Simulation summary

Within r2SCAN meta-GGA, Ta5W17GeSb in P4mm is found to have a calculated density of 17.65 g/cm³, a signed distance to the hull of all other phases (positive above) of 160 meV per atom, an atomisation energy per atom of 7.52 eV per atom and a DOS at the Fermi level of 0.68 per eV per atom.
Na2MgSnSi4O12 in #5 was studied in r2SCAN meta-GGA, where its volume equals 11.1 A^3/atom.
The (101) facet of anatase (TiO2) was studied in r²SCAN+rVV10, where its depth of the conduction band minimum below the vacuum level in semilocal DFT equals 5.09 eV and its depth of the valence band maximum below the vacuum level in semilocal DFT equals 7.60 eV. Measurements on it find an ionisation energy of 8.07 eV ((101) face, photoelectron spectroscopy). Measurements on TiO2 (anatase, I41/amd) find an electron affinity of 4.2 eV.
Within r2SCAN meta-GGA, SrAl2C2 in #38 is found to have a volume of 15.1 A^3/atom.
Within HSE06 with spin-orbit coupling where it matters, averaged at 300 K, over all directions, ZnBeS2 in #31 is found to have a HSE06 mean hole effective mass mh* of 0.67 m₀.
ilmenite-type MnVO3 in #2 was studied in r2SCAN meta-GGA, where its oxygen evolution overpotential η equals 0.64 V, its ΔG(OH* → O*) equals 1.52 eV and its ΔG_OH* equals 0.13 eV.
The (212) surface of RuInGa2 in P42/mnm was studied in r²SCAN+rVV10, where its surface energy equals 1.45 J m-2.
LaB6 in #221 (pH: 7) was studied in a Pourbaix diagram (r²SCAN, with tabulated energies of ions and oxides), where its Pourbaix decomposition energy at pH 7 and 0 V equals 2.85 eV per atom, its proportion of atoms other than O and H forming aqueous or gaseous species at 0 V and pH 7 equals 100 % and its volume ratio of oxygen-containing solid products to the parent phase at pH 7 and 0 V equals 0.0.